CdSeTeZn in R3m, no. 160 by SCAN+rVV10 → atomic volume 28.1 Å3/atom
BaBiSb in Cmmm, no. 65, at 4.5 GPa by WC (remark: doubtful) → mean density of states in a window of roughly ±0.2 eV centred on EF 0.352 states/eV per atom
B2 RuV in Pm-3m, no. 221 by HISS → atomic volume 12.9 Å3/atom; vs measured: volume = 13.37 Å³/atom (diffraction)
NiSn2 in Fm-3m, no. 225 by GGA-PBEsol → softest optical mode frequency at q = 0 (negative if unstable) 146.8 cm-1
CuSn in P6/mmm, no. 191 by GGA-PBEsol → softest optical mode frequency at q = 0 (negative if unstable) 27.54 cm-1
Hf2S3Se3Ti in P3m1, no. 156 by PBEsol+DMFT → calculated bandgap 0.32 eV
GaAlSSe2 in Cc, -4.5% biaxial strain in the (001) plane, other dimensions held by HSE → calculated lowest direct bandgap 3.278 eV, strain-induced change in total energy 29.43 meV per atom, half-trace of the in-plane stress tensor (compression negative) -4.958 GPa
gamma-titanium aluminide, -2% uniaxial strain along [001] by r²SCAN (remark: without LO-TO splitting) → highest optical phonon frequency at Γ 325 cm-1
LaPrPt10 in Immm, no. 71 by GGA-PBEsol → La–neighbour distance averaged over the 18 closest atoms 3.339 angstrom
cubic indium oxide by r²SCAN (remark: without LO-TO splitting) → highest optical phonon frequency at Γ 620 cm-1; vs measured: highest zone-centre phonon = 636.2 cm⁻¹ (cubic bixbyite, single crystal, 10 K, Raman spectroscopy)
MoNbW4 in C2/m, no. 12, -3% uniaxial strain along [010] by GGA-PBEsol → atomic volume 15.7 Å3/atom
La2Ir3Ge in R-3m by GGA-PBEsol → c33 281.6 GPa, c44 9.16 GPa, Poisson's ratio (Voigt–Reuss–Hill average) 0.397
C4MoTa3 in Pmmm, no. 47 by r²SCAN → mean density of states in a window of roughly ±0.2 eV centred on EF 0.384 states/eV per atom
WMo2 in P-1, -3% biaxial strain in the (010) plane by optB88-vdW → mean density of states in a window of roughly ±0.2 eV centred on EF 0.592 states/eV per atom
CHfSW in P-6m2, no. 187 by GGA-PBEsol → softest optical mode frequency at q = 0 (negative if unstable) 58.43 cm-1
As2La3O in Immm, no. 71 by GGA-PBEsol → softest optical mode frequency at q = 0 (negative if unstable) -98.25 cm-1